Formula; Symmetry; System; Theory; Remark; Result; experimental value
CdMg2Te4Zn; P-4m2, no. 115; pressure: 6 GPa; DFT (PBEsol); without LO-TO splitting; maximum zone-center phonon frequency (no LO-TO splitting) 327 cm^-1; -
MgGeN2 (magnesium germanium nitride); P3m1, no. 156; ε_[0001] = -3%, uniaxial; DFT (r2SCAN); -; mean lateral strain ε_lat 0.637 %; -
Ga2MgSe2Te2; C2, no. 5; -; MACE-MPA-0 (machine-learned potential); -; "isotropic shear modulus μ (Hill approximation) 16.59 GPa; E_VRH 42.45 GPa; highest zone-center phonon frequency of the computed cell 238.2 cm^-1; VRH Poisson's ratio 0.279; aggregate compressional wave velocity VP 3.441 km s⁻¹; aggregate shear-wave velocity VS 1.904 km s⁻¹"; -
Al2Cs2N2S; C2/m, no. 12; -; TM; -; electron effective mass 0.54 m_e; -
Ag2RuZr; I4/mmm, no. 139; -; hybrid DFT (HSE06); -; "density of states N(E) averaged over approximately EF ± 0.2 eV 0.316 states/eV per atom; mean magnitude of the group velocity on the Fermi surface 4.777 10⁵ m/s"; -
SiO2; P6322; +2.4% uniaxial strain along [0001]; SCAN+rVV10; -; calculated Eg (direct) 6.052 eV; unstrained SiO2 (P42/mnm): optical gap 8.75 eV (single crystal, 290 K, optical absorption threshold)
AuGa2Mg4Pt3; C2, no. 5; -; hybrid DFT (HSE06); -; density of states N(E) averaged over approximately EF ± 0.4 eV 0.266 states/eV per atom; -
L12 Rh3Sc; -; keeping the TaRh3 lattice; hybrid DFT (HSE06); -; "density of states N(E) averaged over approximately EF ± 0.2 eV 0.591 states/eV per atom; mean magnitude of the group velocity on the Fermi surface 5.467 10⁵ m/s"; -
AgPdY2; P4/mmm, no. 123; -; DFT (LDA); -; ΔEf -0.61 eV atom⁻¹; -
AuInSn2; P4mm, no. 99; -; DFT (LDA); doubtful: it includes the strain energy of another functional's geometry; ΔEf -0.05 eV atom⁻¹; -
Cd4HgS5; R3m, no. 160; pressure: 8 GPa; DFT (PBEsol); without LO-TO splitting; maximum zone-center phonon frequency (no LO-TO splitting) 340 cm^-1; -
AgAuCoIn2; P3m1, no. 156; -; MACE-MPA-0 (machine-learned potential); -; minimum optical phonon frequency ω_min at the Γ point (imaginary modes negative) 57.69 cm^-1; -
Sc2HfInC; P4/mmm; -; DFT (r2SCAN); -; density of states N(E) averaged over approximately EF ± 0.4 eV 0.393 states/eV per atom; -
MgPdSr; P-6m2, no. 187; -; DFT (r2SCAN); -; "crystallographic density Dx 4.479 g/cm^3; mean nearest-neighbour (NN) spacing 2.908 angstrom; lattice parameter a 4.556 angstrom; lattice parameter c 4.503 angstrom; mean distance d_avg of the 3 nearest atoms from the Mg site 2.630 angstrom"; -
VSe (vanadium monoselenide); P63/mmc, no. 194; -; MACE-MPA-0 (machine-learned potential); not the ground state; mean atomic volume 17.9 Å^3/atom; volume 16.59 Å³/atom (diffraction)
Ag2CaSSe3Si; P1, no. 1; -; DFT (PBEsol); doubtful: it relaxed to a cell whose proportions differ from the given one's by over 8%; bulk modulus B0 42 GPa; -
Mg2LaZn4; I4/mmm; -; r²SCAN+rVV10+SOC; -; density of states N(E) averaged over approximately EF ± 0.2 eV 0.389 states/eV per atom; -
InPS3; Immm; -; PET-OMAD-S (machine-learned potential); -; minimum optical phonon frequency ω_min at the Γ point (imaginary modes negative) 15.19 cm^-1; -
BiNOSr4; I4mm, no. 107; -; hybrid DFT (HSE06); -; calculated Eg (direct) 0.935 eV; -
AlNaO6PbSn; R3, no. 146; -; MACE-MPA-0 (machine-learned potential); -; mean atomic volume 12.3 Å^3/atom; -
Ge2LuPd2; I4/mmm, no. 139; -; hybrid DFT (HSE06); doubtful: it includes the strain energy of another functional's geometry; ΔEf -0.87 eV atom⁻¹; -
HgTl2SnBr4; C2/m; -; DFT (r2SCAN); doubtful: it includes the strain energy of another functional's geometry; ΔEf -0.87 eV atom⁻¹; -
h-BN-type ZnO; P63/mmc; -; HSE12s; -; calculated E_gap 3.09 eV; ZnO (P63mc): band gap 3.37 eV (powder, 10 K, photoluminescence)
Bi3Sc6Se2Te; C2/m, no. 12; -; SevenNet-0 (machine-learned potential); -; "isotropic shear modulus μ (Hill approximation) 21.74 GPa; E_VRH 59.30 GPa; VRH Poisson's ratio 0.364; aggregate compressional wave velocity VP 3.908 km s⁻¹; aggregate shear-wave velocity VS 1.807 km s⁻¹; Debye temperature derived from elastic moduli 208.5 K"; -
AgSSeY; Cmm2, no. 35; -; DFT (r2SCAN); -; calculated E_gap 1.33 eV; -
B2KO6Sb; R-3, no. 148; -; r²SCAN+D3(BJ); -; "mean electronic dielectric constant ε∞ 2.761; direction-averaged n(0) 1.661; birefringence n∥ − n⊥ relative to the optic axis -0.185"; -
Li2NaP; Fm-3m, no. 225; -; MS2; -; mean atomic volume 14.9 Å^3/atom; -
Ga2N6Sc3Y; P2/m, no. 10; -; SevenNet-0+D3(BJ) (machine-learned potential); -; "isotropic shear modulus μ (Hill approximation) 108.6 GPa; E_VRH 279.9 GPa; VRH Poisson's ratio 0.288; aggregate compressional wave velocity VP 8.196 km s⁻¹; aggregate shear-wave velocity VS 4.470 km s⁻¹; Debye temperature derived from elastic moduli 659.8 K"; -
Cd3SnZn2; P4/mmm, no. 123; -; HISS; -; density of states N(E) averaged over approximately EF ± 0.4 eV 0.292 states/eV per atom; -
NaLa2TaO6; P21/c; +0.75% shear strain between [010] and [100]; DFT (LDA); -; calculated E_gap 3.99 eV; -
CoFe2Sn; F-43m, no. 216; -; hybrid DFT (HSE06); "doubtful: the run may have ended in a false, metastable or unconverged electronic or spin state; without LO-TO splitting"; maximum zone-center phonon frequency (no LO-TO splitting) 261 cm^-1; -
Pb6S5Se; C2/m; -; PET-MAD-S 1.6 (machine-learned potential); -; mean atomic volume 27.2 Å^3/atom; -